First-principles data

compound; space group; system; functional; remark; result; experiment
CuInAlGa3O8; R3m; -; HSE06 hybrid DFT; doubtful; calculated band gap Eg 1.01 eV; -
Ba2 Ca1 S4 Sr1; Cmmm, No. 65; -; HSE06 hybrid DFT; -; atomic volume 29.4 A^3/atom; -
Ca1 Sb2; P2_1/m, No. 11; -; DFT (PBEsol); -; atomic volume 27.1 A^3/atom; -
H4 K1 Pd2 Rb3; Amm2, No. 38; uniaxial [010] strain of -2.4%, laterally clamped; DD-RSH-CAM; -; calculated band gap Eg 2.27 eV; -
Cl6 Cs2 Li1 Sc1; Fm-3m, No. 225; -; DFT (PBEsol); -; atomic volume 26.1 A^3/atom; Cl6 Cs2 Li1 Sc1 (R-3m): volume = 27.66 Å³/atom (diffraction)
Ag1 Mg2 Ni1; Fm-3m, No. 225; -; BEEF-vdW; -; "electronic DOS in a window of about ±0.2 eV centered on the Fermi energy 0.446 states/eV per atom; mean Fermi speed 7.862 10⁵ m/s; Voigt–Reuss–Hill shear modulus 28.99 GPa; Young's modulus E in the Hill approximation 76.52 GPa; elastic stiffness c11 87.92 GPa; elastic stiffness c12 62.25 GPa"; -
Cu1 Rh1 Sc1 Si2; F222, No. 22; -; AM05; -; electronic DOS in a window of about ±0.4 eV centered on the Fermi energy 0.570 states/eV per atom; -
Al1 Ga1 N4 Sc2; I-4, No. 82; +0.8% (001) biaxial strain; DFT (PBEsol); -; calculated band gap Eg 2.72 eV; -
Al4 As1 P2 Sb1; R3m, No. 160; +3% (0001) biaxial strain; DFT (PBEsol); -; "lowest zone-centre optic mode frequency (negative when imaginary) 50.79 1/cm; directionally averaged lattice thermal conductivity κL at 300 K 21.84 W/(m·K); lattice thermal conductivity perpendicular to the c axis at 300 K 27.64 W/(m·K); direction-averaged lattice contribution to the thermal conductivity at 300 K with every element isotopically pure 21.98 W/(m·K)"; -
K2ScH5; P4/mmm; -; vdW-DF3-opt1; -; Debye temperature from elastic wave velocities 324.6 K; -
AuSiAs; R3m; +1.5% uniaxial strain along [11-20]; DFT (PBEsol); without LO-TO splitting; maximum zone-center phonon frequency (no LO-TO splitting) 481 1/cm; -
As1 Co2 S2 Sb1; P2_1, No. 4; +2% strain applied along the [001] axis; PET-OMat-S+D3(BJ) (machine-learned potential); -; atomic volume 15.3 A^3/atom; -